Q: What does Stillinger-Weber (force field) give for wurtzite zinc telluride (space group P6_3mc, No. 186) ((0001) plane strained biaxially by -0.5%)?
A: The cell volume per atom is 28.2 A^3/atom.
In the lab, unstrained ZnTe (P63mc) shows a volume of 27.59 Å³/atom (diffraction).

Q: What does PBE give for ordered Ta0.5Nb0.5Co2 (space group F-43m, No. 216) (uniaxial [001] strain of -1%)?
A: The cell volume per atom is 12.6 A^3/atom.

Task: estimate the r²SCAN result for Ge3Si (space group P-3m1) (+1.6% uniaxial strain along [0001]).
Answer: cell volume per atom 22.4 A^3/atom

Task: estimate the HSE06 result for As2O6Pb (space group P-31m, No. 162) (under 7.5 GPa).
Answer: calculated electronic band gap 3.65 eV

Task: estimate the HSE06 result for YSc4N5 (space group I4/m).
Answer: calculated E_g (direct) 1.693 eV

Q: What does PET-MAD-S 1.6 (machine-learned potential) give for Ga6N5P (space group Cm) (+3% biaxial strain in the (001) plane)?
A: The cell volume per atom is 13.1 A^3/atom.

Task: estimate the LDA result for an atomically thin sheet of lead diiodide (PbI2).
Answer: electron affinity (EA) 4.33 eV

Q: What does LDA give for Ge5HfN8 (space group I-4, No. 82)?
A: The density is 6.619 g/cm3, the ⟨d_NN⟩ is 1.845 Å, the unit-cell parameter a is 6.915 Å, the cell length c is 6.861 Å and the average of the 4 shortest interatomic distances from the Hf site is 1.987 Å.

Task: estimate the PBE0@PBE result for Al2LaO6Y (space group P4/mmm, No. 123) (+1.6% strain along [001], no Poisson relaxation).
Answer: calculated E_g (direct) 5.582 eV

Q: What does revPBE give for ordered Ga0.5Al0.5N (space group P3m1, No. 156)?
A: The lowest optical phonon frequency at Γ (imaginary shown as negative) is 179.4 1/cm.

Q: What does rev-vdW-DF2 give for AgH2InO2 (space group Amm2, No. 38)?
A: The enthalpy of formation is -0.61 eV/atom.

Task: estimate the PET-OMat-S+D3(BJ) (machine-learned potential) result for ordered Ge0.5Si0.5C (space group P3m1, No. 156) ((0001) plane strained biaxially by -1%).
Answer: cell volume per atom 10.9 A^3/atom

Q: What does SevenNet-0 (machine-learned potential) give for strontium yttrium tantalate (Sr2YTaO6) (space group Amm2, No. 38) (remark: without LO-TO splitting)?
A: The maximum zone-center phonon frequency (no LO-TO splitting) is 801 1/cm.

Q: What does r²SCAN give for Pb4SnSe5 (space group I4/mmm)?
A: The calculated electronic band gap is 0.29 eV.

Q: What does LDA give for CuGa5Se8 (space group P-42m, No. 111) (uniaxial [110] strain of -2.4%)?
A: The strain energy E_s is 3.809 meV/atom and the uniaxial normal stress (compression negative) is -2.298 GPa.

Task: estimate the rev-vdW-DF2 result for hafnium germanate (HfGeO4) (space group I4_1/a, No. 88) ((001) plane strained biaxially by +1.5%).
Answer: effective mass of electrons 0.74 m0

Q: What does PBE give for Rh2Sn (space group Pnma)?
A: The calculated electronic band gap is 0.00 eV.

Q: What does PBE give for Hg4SSeTe2 (space group Cm, No. 8)?
A: The enthalpy of formation is -0.15 eV/atom.

Q: What does PBE give for Cs2PbGeI6 (space group Fm-3m)?
A: The effective mass of electrons is 0.11 m0.

Q: What does LDA give for AlGa2PSb2 (space group Imm2, No. 44) (remark: doubtful: the gap is so narrow that the bands may be inverted)?
A: The m_h* (harmonic average over directions) is 0.096 m0.

Q: What does r²SCAN give for Ba3NiGe5O14 (space group P321)?
A: The magnetization M is 0.09 μB per atom.

Task: estimate the optB86b-vdW result for MoNbS6W (space group Cm, No. 8) ((100) plane strained biaxially by +1%).
Answer: density of states within about 0.2 eV of the Fermi energy 0.335 states/eV per atom

Q: What does rigid-ion Morse (force field) give for Ba3O9Ti2Zr (space group Pmm2, No. 25) (under 1.5 GPa) (remark: doubtful)?
A: The cell volume per atom is 13.4 A^3/atom.

Task: estimate the GFN1-xTB (tight binding) result for InGa5As6 (space group P3m1).
Answer: cell volume per atom 24.2 A^3/atom